crystal	symmetry	system	method	calculated E_gap [eV]	lab value
ordered W0.5Mo0.5Se2	P-6m2	+3.6% biaxial strain in the (0001) plane, other dimensions held	GW (G0W0@PBE)	1.0	W0.5Mo0.5Se2 (monolayer, P63/mmc): optical gap 1.63 eV (monolayer, 12 K, photoluminescence)
InAuAsCl	Pmn2_1	on the lattice of AuInPCl	PBE+D3(BJ)	0.0	-
Sb (elemental antimony)	Pm-3m	at 8 GPa	DFT-PBEsol	0.0	Sb (amorphous) at ambient pressure: band gap 0.1 eV
TaSi5C5Sn	Cm	-	DFT-PBE	0.0	-
LuAuGe	P63mc	-	DFT (r2SCAN)	0.0	-
Cs4InNbBr12 (cesium indium niobium bromide)	R-3m	+0.8% uniaxial strain along [11-20]	HSE06@PBE	2.1	-
LaScO3 (lanthanum scandium oxide)	P3m1	on the lattice of LaYO3	GW (G0W0@PBE)	5.1	unstrained LaScO3 (Pnma): band gap 6.0 eV (onset of optical conductivity)
Al3P2As	Imm2	+2.4% biaxial strain in the (001) plane	GLLB-SC	2.3	-
In3P2Sb	P3m1	-	DFT-PBE	0.0	-
Y2ScInN4	I4/mmm	+2% biaxial strain in the (110) plane	PBE0	1.7	-
rocksalt potassium hydride	-	-	GW (G0W0@PBE)	6.1	-
ordered SnGePI0.5Br0.5	-	2D sheet	PW91	1.0	-